Computed values

Q: What does r2SCAN+U give for Li3FeAl2O6 (lithium iron aluminum oxide) in I-42d?
A: The average volume per atom is 10.4 Å³/atom.

Q: What does HSE06 give for CaMgMo2O8 (calcium magnesium molybdenum oxide) in C2/m?
A: The average volume per atom is 14.9 Å³/atom.

Q: What does r2SCAN give for the Na-Rh-Ga-Bi compound NaRh4Ga2Bi2 in P4/mmm?
A: The average volume per atom is 19.4 Å³/atom.

Q: What does r2SCAN give for Sc4Hf4Hg3PbB12 in P3m1?
A: The average volume per atom is 13.2 Å³/atom.

Q: What does r2SCAN+rVV10 give for Sr5O4 in P4/nmm?
A: The average volume per atom is 20.0 Å³/atom.

Task: estimate the r2SCAN result for ordered Ge0.025Si0.975C in P3m1.
Answer: average volume per atom 10.4 Å³/atom

Task: estimate the r2SCAN result for KLiMg11O10F4 in P-3m1.
Answer: average volume per atom 10.4 Å³/atom

Task: estimate the r2SCAN result for ZrAl2Si (zirconium aluminum silicide) in I-4m2.
Answer: average volume per atom 16.4 Å³/atom

Task: estimate the r2SCAN result for the Ni-Pt-Pb compound Ni7Pt24Pb in Pm-3m.
Answer: average volume per atom 14.7 Å³/atom

Q: What does r2SCAN+rVV10 give for GeSi2Te4SeS in I212121?
A: The average volume per atom is 30.1 Å³/atom.

Q: What does r2SCAN give for Li2HgIn2S5 (lithium mercury indium sulfide) in Cm?
A: The average volume per atom is 23.4 Å³/atom.

Q: What does r2SCAN+rVV10 give for gallium oxyhydroxide (GaO(OH)) in P63mc?
A: The average volume per atom is 8.8 Å³/atom.
In the lab, GaO(OH) (Pnma) shows a volume of 8.19 Å³/atom (diffraction).